First-principles data

- MnP-type nickel monosilicide (Pnma), +2.4% uniaxial strain parallel to [001]: DFT-PBE a 5.191 Å, lattice parameter b 3.300 Å, c lattice constant 5.753 Å, volumetric mass density 5.848 g/cm^3, average nearest-neighbor distance ⟨dNN⟩ 2.292 Å, shortest Ni nearest-neighbour distance 2.292 Å [experiment: NiSi (Pnma): a = 5.173, b = 3.338, c = 5.605 Å (diffraction, on the paper's own axes); unstrained NiSi (Pnma): density 5.927 g/cm³ (X-ray)]
- NbMnP2 (P-3m1): AM05 average DOS within approximately ±0.2 eV of the Fermi level 0.560 states/eV per atom, ⟨vF⟩ 3.227 10⁵ m/s, spin polarization near EF -3.09 %, highest spin magnetic moment among all atomic sites 1.723 μB
- Zn3BeO4 (I-42m): DFT-PBEsol a 4.378 Å, c lattice constant 8.636 Å, volumetric mass density 5.399 g/cm^3, average nearest-neighbor distance ⟨dNN⟩ 1.780 Å
- Ruddlesden-Popper Sr2SnO4 (I4/mmm): DFT-PBE wavenumber of the lowest-lying optical phonon at the Brillouin zone centre (negative if imaginary) 78.91 cm⁻¹
- Ag2TaNbO6 (R3), +1.5% biaxial strain in the (0001) plane: DFT-PBE mean atomic volume 12.8 Å³/atom
- AuMn (C2/m), -1% equibiaxial strain in (100): DFT-PBEsol (remark: doubtful: a label or description may not fit the structure that was computed) c lattice constant 4.629 Å, εzz (z normal to the (100) plane) 0.915 %
- Ni3Pd3CoMn (P-4m2): DFT-PBEsol a 3.670 Å, c lattice constant 7.411 Å, volumetric mass density 10.13 g/cm^3, average nearest-neighbor distance ⟨dNN⟩ 2.538 Å
- NiFeGe2 (Pmc21): WC magnetic moment 0.25 μB per atom
- MoTaSe4 (P-6m2): r2SCAN+rVV10 average DOS within approximately ±0.2 eV of the Fermi level 0.407 states/eV per atom
- HfTe2 (hafnium(IV) telluride), 2D slab: DFT-PBEsol electron work function 4.77 eV
- ZnMg2O3 (C2/m), -1% equibiaxial strain in (001): DFT-PBEsol a 9.831 Å, lattice parameter b 2.964 Å, c lattice constant 8.507 Å, volumetric mass density 4.792 g/cm^3, average nearest-neighbor distance ⟨dNN⟩ 2.093 Å, shortest Zn nearest-neighbour distance 2.111 Å
- GeSnO4 (Cmmm): DFT (LDA) (remark: without LO-TO splitting) top zone-centre optical mode 797 cm⁻¹
- SnGeSi2Se8 (P3): DFT (r2SCAN) mean atomic volume 37.1 Å³/atom
- MnSe (F-43m), spins alternating (111) planes: DFT-PBE magnetic moment 0.00 μB per atom
- MgZnO2 (P4/mmm), -2.25% biaxial strain in the (100) plane: DFT-PBE wavenumber of the lowest-lying optical phonon at the Brillouin zone centre (negative if imaginary) 175.4 cm⁻¹, average ε∞ 4.226
- K2ClBr (R-3m), +1.5% biaxial strain in the (0001) plane: HSE06@PBE calculated minimum vertical band gap 5.817 eV
- IrWO4 (Cmmm), -1.6% uniaxial strain parallel to [010]: PET-OMat-S (machine-learned potential) (remark: doubtful: it relaxed to a cell whose proportions differ from the given one's by over 8%) mean atomic volume 11.4 Å³/atom
- NiCoSi4 (R-3m), +2% equibiaxial strain in (10-10): DFT-PBE mean atomic volume 13.3 Å³/atom
- SnSeTe, 2D slab: r2SCAN+D3(BJ)-ATM (remark: doubtful) IP 5.24 eV
- hcp cadmium metal: DFT (r2SCAN) a 2.963 Å, c lattice constant 5.791 Å, volumetric mass density 8.478 g/cm^3, average nearest-neighbor distance ⟨dNN⟩ 2.963 Å, minimum distance from Cd to any other atom 2.963 Å [experiment: a = 2.979, c = 5.618 Å (HCP), density 8.64 g/cm³ (given as specific gravity)]
- gamma-nickel(II) orthosilicate, ISPIN = 1: PBEsol+U (remark: doubtful: it includes the strain energy of another functional's geometry) total energy minus that of the run with ferromagnetic starting moments 2169 meV per Ni atom
- Na3Sb (trisodium antimonide) (P63/mmc), constrained to the Na3As lattice: DFT-PBEsol elastic stiffness coefficient c33 77.77 GPa, elastic stiffness coefficient c44 10.86 GPa, ν (Hill average) 0.292, speed of sound (longitudinal, polycrystalline) 4.407 km s⁻¹, shear sound speed (polycrystalline) 2.388 km s⁻¹, Debye temperature from elastic constants 272.1 K
- Sb3BiSe2Te4, 2D slab: DFT-PBEsol IP 5.17 eV
- Sc3Ga5BAl3N12 (P31m): SCAN calculated bandgap energy 2.65 eV
- W3NbSi8 (C2/m): DFT-PBEsol average DOS within approximately ±0.4 eV of the Fermi level 0.218 states/eV per atom
- MnCdO2 (R-3m): revPBE (remark: not the ground state) ⟨vF⟩ 2.323 10⁵ m/s, highest spin magnetic moment among all atomic sites 4.372 μB
- Zr3HfO8 (Pmm2): DFT-PBE bulk modulus K 167 GPa
- MgCuS2 (P-4m2): DFT-PBE (remark: without LO-TO splitting) top zone-centre optical mode 338 cm⁻¹
- Ta2Nb4CN2 (C2), +0.5% uniaxial strain along [001]: DFT-PBEsol average DOS within approximately ±0.2 eV of the Fermi level 0.321 states/eV per atom, E_strain 0.368 meV per atom, uniaxial normal stress (compression negative) 1.756 GPa
- GeSn3O8 (P-4m2): rigid-ion Morse (force field) mean atomic volume 12.5 Å³/atom
- AlInYN3 (P-3m1), ordering with P-3m1 symmetry, 33% of pairs unlike: DFT (r2SCAN) electron effective mass m* 0.49 m_e
- Ag3PO4 (silver(I) phosphate) (C2/c): DFT-PBE enthalpy of formation -1.10 eV per atom [experiment: Ag3PO4 (P-43n): formation enthalpy -988.31 kJ/mol]